First-principles data

GGA-PBEsol gives AlB2-type scandium diboride a crystal density of 3.749 g/cm3, a mean NN distance of 2.039 Å, a lattice parameter a of 3.126 Å, a lattice constant c of 3.484 Å and an avg. NN distance at the Sc site (12 neighbors) of 2.508 Å. Experiment gives it a density of 3.67 g/cm³ (hexagonal, theoretical density) and a = 3.146, c = 3.518 Å (hexagonal). GGA-PBEsol gives L21 HfPd₂Al a crystal density of 10.87 g/cm3, a mean NN distance of 2.749 Å, a lattice parameter a of 6.347 Å and an avg. NN distance at the Pd site (8 neighbors) of 2.749 Å. Experiment gives it a = 6.37 Å (L2_1, polycrystal, powder XRD Rietveld). GGA-PBEsol predicts that Si1 W1 (No. 187) has a crystal density of 12.00 g/cm3, a mean NN distance of 2.508 Å, a lattice parameter a of 3.107 Å, a lattice constant c of 3.506 Å and an avg. NN distance at the Si site (6 neighbors) of 2.508 Å. r²SCAN predicts that Al2 Sn1 (No. 225) has a crystal density of 3.908 g/cm3, a mean NN distance of 2.877 Å, a lattice parameter a of 6.645 Å and an avg. NN distance at the Al site (4 neighbors) of 2.877 Å. GGA-PBEsol predicts that ordered AlSb₀.₇₅As₀.₂₅ (No. 160) has a crystal density of 4.108 g/cm3, a mean NN distance of 2.589 Å, a lattice parameter a of 4.278 Å, a lattice constant c of 41.93 Å and an avg. NN distance at the Sb site (4 neighbors) of 2.648 Å. GGA-PBEsol predicts that Cu2O (Pn-3m) (+0.5% biaxial strain in the (001) plane) has a crystal density of 6.263 g/cm3, a mean NN distance of 1.833 Å, a shortest O–neighbor distance in the first coordination shell of 1.833 Å, a longest center-to-vertex distance in the O coordination polyhedron of 1.833 Å and an out-of-plane strain ε⊥ for the (001) orientation of -0.896 %. When unstrained Cu2O (Pn-3m) is measured, the density is 6.14 g/cm³ (298 K). GGA-PBEsol gives A15 V₃Sb a crystal density of 7.892 g/cm3, a mean NN distance of 2.507 Å, a lattice parameter a of 4.871 Å and an avg. NN distance at the V site (14 neighbors) of 2.830 Å. As measured, V3Sb (Pm-3n) has a = 4.94 Å (diffraction). GGA-PBEsol gives C1 Si7 (No. 156) a crystal density of 2.480 g/cm3, a mean NN distance of 2.179 Å, a lattice parameter a of 3.634 Å, a lattice constant c of 12.21 Å and an avg. NN distance at the C site (4 neighbors) of 2.103 Å. GGA-PBEsol predicts that Mg1 Pb3 S4 (No. 221) has a crystal density of 6.667 g/cm3, a mean NN distance of 2.889 Å, a lattice parameter a of 5.777 Å, an average distance between Pb and its 6 nearest neighbours of 2.889 Å and an average distance between Mg and its 6 nearest neighbours of 2.889 Å. GGA-PBEsol gives ordered K₀.₂₅Na₀.₇₅F (No. 221) a crystal density of 2.640 g/cm3, a mean NN distance of 2.437 Å, a lattice parameter a of 4.874 Å, an average distance between Na and its 6 nearest neighbours of 2.437 Å and an average distance between K and its 6 nearest neighbours of 2.437 Å. GGA-PBEsol predicts that Rb2IBr (P4/mmm) has a crystal density of 3.514 g/cm3, a mean NN distance of 3.547 Å, an average distance between I and its 6 nearest neighbours of 3.547 Å and an average distance between Br and its 6 nearest neighbours of 3.547 Å. GGA-PBEsol gives Co1 Ti2 (No. 225) a crystal density of 5.511 g/cm3, a mean NN distance of 2.474 Å, a lattice parameter a of 5.712 Å and an avg. NN distance at the Ti site (4 neighbors) of 2.474 Å. GGA-PBEsol gives cubic sodium antimonide (No. 225) a crystal density of 3.069 g/cm3, a mean NN distance of 3.224 Å, a lattice parameter a of 7.446 Å and an avg. NN distance at the Na site (8 neighbors) of 3.224 Å. As measured, Na3Sb (hexagonal, P63/mmc) has a density of 2.67 g/cm³ (calculated from crystal structure). GGA-PBEsol gives Pt1 Ru3 (No. 47) a crystal density of 15.05 g/cm3, a mean NN distance of 2.625 Å, a lattice parameter a of 2.680 Å, a length of lattice vector b of 3.808 Å, a lattice constant c of 5.385 Å and an avg. NN distance at the Ru site (12 neighbors) of 2.682 Å. GGA-PBEsol predicts that ordered Sc₀.₅Al₀.₅N (No. 12) has a crystal density of 3.623 g/cm3, a mean NN distance of 1.973 Å, a lattice parameter a of 10.49 Å, a length of lattice vector b of 3.466 Å, a lattice constant c of 6.167 Å and a β (conventional cell) of 125.2 deg. GGA-PBEsol gives cubic zinc telluride a crystal density of 5.767 g/cm3, a mean NN distance of 2.623 Å, a lattice parameter a of 6.057 Å and an avg. NN distance at the Zn site (4 neighbors) of 2.623 Å. When it is measured, the density is 5.72 g/cm³ and a = 6.102 Å (zincblende). GGA-PBEsol gives rock-salt boron nitride a crystal density of 3.899 g/cm3, a mean NN distance of 1.742 Å, a lattice parameter a of 3.484 Å and a shortest interatomic distance involving B of 1.742 Å. When BN (cubic (borazon), F-43m) is measured, the density is 3.45 g/cm³ (single crystal). GGA-PBEsol predicts that zinc-blende boron phosphide (+2.4% uniaxial strain along [001]) has a crystal density of 2.959 g/cm3, a mean NN distance of 1.968 Å, a shortest P–neighbor distance in the first coordination shell of 1.968 Å, a longest center-to-vertex distance in the P coordination polyhedron of 1.968 Å and an average lateral strain of -0.418 %. As measured, unstrained BP (sphalerite, F-43m) has a density of 2.97 g/cm³ (theoretical (X-ray) density). GGA-PBEsol predicts that Al2 B1 P3 (No. 156) has a crystal density of 2.501 g/cm3, a mean NN distance of 2.168 Å, a lattice parameter a of 3.637 Å, a lattice constant c of 9.141 Å and an avg. NN distance at the B site (4 neighbors) of 2.129 Å. GGA-PBEsol predicts that ordered K₀.₇₅Na₀.₂₅F (No. 221) has a crystal density of 2.566 g/cm3, a mean NN distance of 2.596 Å, a lattice parameter a of 5.192 Å, an average distance between Na and its 6 nearest neighbours of 2.596 Å and an average distance between K and its 6 nearest neighbours of 2.596 Å. GGA-PBEsol predicts that zinc-blende cadmium selenide has a crystal density of 5.626 g/cm3, a mean NN distance of 2.637 Å, a lattice parameter a of 6.091 Å and a shortest interatomic distance involving Cd of 2.637 Å. In experiments on CdSe (F-43m), the density is 5.74 g/cm³ (zincblende, 300 K) and a = 6.05 Å (β (cubic)). GGA-PBEsol gives Cu2 La1 (No. 191) a crystal density of 7.434 g/cm3, a mean NN distance of 2.679 Å, a lattice parameter a of 4.276 Å, a lattice constant c of 3.753 Å and an avg. NN distance at the Cu site (3 neighbors) of 2.469 Å. Measurements on it find a = 4.346, c = 3.82 Å (300 K, powder X-ray diffraction). GGA-PBEsol predicts that B3 aluminum antimonide (+1.5% uniaxial strain along [110]) has a crystal density of 4.207 g/cm3, a mean NN distance of 2.666 Å, a shortest Al–neighbor distance in the first coordination shell of 2.666 Å, a longest center-to-vertex distance in the Al coordination polyhedron of 2.677 Å and an average lateral strain of -0.394 %. When unstrained AlSb (F-43m) is measured, the density is 4.26 g/cm³ (300 K). GGA-PBEsol predicts that ilmenite-type magnesium metasilicate has a crystal density of 3.773 g/cm3, a mean NN distance of 1.818 Å, a lattice parameter a of 4.748 Å, a lattice constant c of 13.58 Å and an average distance between Si and its 6 nearest neighbours of 1.803 Å. Experiment gives it a density of 3.81 g/cm³ (ilmenite, from X-ray cell) and a = 4.746, c = 13.511 Å (akimotoite (ilmenite type), 298 K, X-ray diffraction).